Simulation summary

| Crystal | Symmetry | System | Theory | Result | experiment |
|---|---|---|---|---|---|
| Ti$_2$N$_2$O | I4/mmm, #139 | - | DFT (PBEsol) | theoretical min. direct gap 0.939 eV | - |
| ordered Cd$_{0.5}$Hg$_{0.5}$S | I-42d, #122 | - | DFT (r2SCAN) | theoretical min. direct gap 0.628 eV | - |
| CsInCdBr$_6$ | P312, #149 | - | DFT (r2SCAN) | theoretical min. direct gap 3.316 eV | - |
| Cu2CdSiS2Se2 | Fmm2 | at 0.5 GPa | hybrid DFT (HSE06) | theoretical min. direct gap 1.911 eV | - |
| In$_3$GaSbAs$_3$ | R3m, #160 | - | LC-ωPBE+SOC | theoretical min. direct gap 4.732 eV | - |
| pyrite-type zinc peroxide | - | - | DD-r2SCANH | theoretical min. direct gap 5.523 eV | - |
| silicon diselenide | C222$_1$, #20 | - | evGW0@r2SCAN | theoretical min. direct gap 3.458 eV | - |
| BeZn$_2$STe$_2$ | P6$_3$mc, #186 | ε$_{biax}$ = +3% in the (11-20) plane, all other strains zero | HSE12s | theoretical min. direct gap 1.283 eV | - |
| copper nitride | Pm-3m, #221 | - | hybrid DFT (HSE06) | theoretical min. direct gap 1.693 eV | Cu3N (Pm-3m): smallest direct gap = 1.9 eV (direct Tauc gap, N-rich film sputtered in N2+Ar at 5.0 Pa, surface oxidised, transmission) |
| GaSc$_4$InN$_6$ | P3m1, #156 | - | DFT-LDA | theoretical min. direct gap 0.912 eV | - |
| ordered CdS$_{0.2}$Te$_{0.8}$ | R3m, #160 | under uniaxial strain of +1.6% in the [1-100] direction | MN12-SX | theoretical min. direct gap 1.006 eV | - |
| MgPt$_3$O$_6$ | Cmmm, #65 | - | hybrid DFT (HSE06) | theoretical min. direct gap 1.311 eV | - |
| NaInS$_2$ | P3m1, #156 | - | r2SCAN0 | theoretical min. direct gap 3.896 eV | - |
| Sc$_2$In$_3$AlN$_6$ | C2/m, #12 | - | hybrid DFT (HSE06) | theoretical min. direct gap 3.397 eV | - |
| titanium dioxide(B) | C2/m, #12 | [001], [010] shear strain component = +2.25% | mTASK | theoretical min. direct gap 4.061 eV | unstrained TiO2 (anatase, I41/amd): smallest direct gap = 3.5 eV |
| Cu$_2$CdSiTe$_3$Se | Cm, #8 | - | DFT (PBEsol) | theoretical min. direct gap 0.293 eV | - |
| NaKInGaF$_6$ | F-43m, #216 | [001], [110] shear strain component = +1.5% | hybrid DFT (HSE06) | theoretical min. direct gap 5.256 eV; ΔE vs. the undeformed cell 0.152 meV atom⁻¹; shear stress component 0.220 GPa | - |
| Sr$_2$LaNbO$_6$ | Fm-3m, #225 | - | DFT-LDA | theoretical min. direct gap 3.059 eV | - |
| In2Al2P3As | P-4m2 | - | DD-r2SCANH | theoretical min. direct gap 2.140 eV | - |
| antifluorite lithium telluride | - | ε$_{biax}$ = -1.5% in the (001) plane, all other strains zero | LC-ωPBE | theoretical min. direct gap 8.771 eV; ΔE vs. the undeformed cell 2.747 meV atom⁻¹; mean in-plane stress σ$_∥$ (positive = tensile) -1.095 GPa | - |
| MgAg$_2$SnS$_4$ | P-42m, #111 | - | MGGAC | theoretical min. direct gap 1.366 eV | - |
| magnesium telluride | F-43m, #216 | [001], [110] shear strain component = +6.75% | DFT (r2SCAN) | theoretical min. direct gap 2.836 eV | unstrained MgTe (F-43m): band gap = 3.6 eV |
| lanthanum niobate | P2/c, #13 | - | DFT (r2SCAN) | theoretical min. direct gap 4.042 eV | LaNbO4 (C2/c): optical gap = 4.35 eV (from a fit that allows for excitons, at an unstated temperature, by diffuse reflectance, on a powder) |
| barium selenate | I4$_1$/amd, #141 | constrained to the SrSeO$_4$ lattice | hybrid DFT (HSE06) | theoretical min. direct gap 6.534 eV | - |
| IrAlS | Pmn2$_1$, #31 | - | DD-PBE0 | theoretical min. direct gap 1.244 eV | - |
| ordered Ba$_{0.8}$Ca$_{0.2}$Se | I4/mmm, #139 | - | LDA (VWN) | theoretical min. direct gap 1.805 eV | - |
| Pb3Hf2SnO9 | P3m1 | - | hybrid DFT (HSE06) | theoretical min. direct gap 4.206 eV | - |
| ordered Cd$_{0.4}$Zn$_{0.6}$Te | I-4m2, #119 | [100], [001] shear strain component = +2.4% | M05 | theoretical min. direct gap 2.525 eV | Cd0.4Zn0.6Te (alloy, zinc blende, F-43m): optical gap = 1.7 eV (film, direct; thermally evaporated, annealed at 400 C in Ar, UV-VIS-NIR spectroscopy) |
| mercury(II) cyanamide | P2$_1$/c, #14 | +3% biaxial strain parallel to (010) | rev-vdW-DF2 | theoretical min. direct gap 2.204 eV | - |
| ordered AlP$_{0.5}$Sb$_{0.5}$ | R3m, #160 | under 4 GPa pressure | hybrid DFT (HSE06) | theoretical min. direct gap 1.278 eV | - |
| SnSi$_2$ | I-4m2, #119 | ε$_{biax}$ = +2% in the (001) plane, all other strains zero | hybrid DFT (HSE06) | theoretical min. direct gap 0.881 eV | - |
| Y2ScInN4 | Cmmm | at 5 GPa | DD-RSH-CAM | theoretical min. direct gap 1.907 eV | - |